Calculated properties

Q: What does revTPSS give for In [I4/mmm]?
A: The longitudinal speed of sound is 2.83 km/s, the transverse speed of sound is 1.16 km/s and the Debye temperature is 131 K.
When In (I4/mmm) is measured, the longitudinal speed of sound is 2.56 km/s (polycrystal, 293 K), the transverse speed of sound is 0.74 km/s (293 K) and the Debye temperature is 108 K.

Task: estimate the vdW-DF2 result for orthorhombic elemental iodine.
Answer: longitudinal speed of sound 2.05 km/s, transverse speed of sound 1.15 km/s and Debye temperature 93.0 K
In experiments on it, the Debye temperature is 105 K (calorimetric, fit at T near theta/2).

Task: estimate the RPBE result for filled skutterudite LaOs₄Sb₁₂.
Answer: longitudinal speed of sound 4.21 km/s, transverse speed of sound 2.38 km/s and Debye temperature 267 K
Experiment gives LaOs4Sb12 (Im-3) a Debye temperature of 270 K (single crystal, calorimetric, relaxation calorimetry).

Task: estimate the revPBE result for pyrochlore Cd₂Re₂O₇.
Answer: longitudinal speed of sound 5.49 km/s, transverse speed of sound 2.95 km/s and Debye temperature 419 K
In the lab, it shows a Debye temperature of 458 K.

Task: estimate the AM05 result for Nb3Au [Pm-3n].
Answer: longitudinal speed of sound 5.09 km/s, transverse speed of sound 2.50 km/s and Debye temperature 316 K
Experimentally, it has a Debye temperature of 280 K (A15, calorimetric).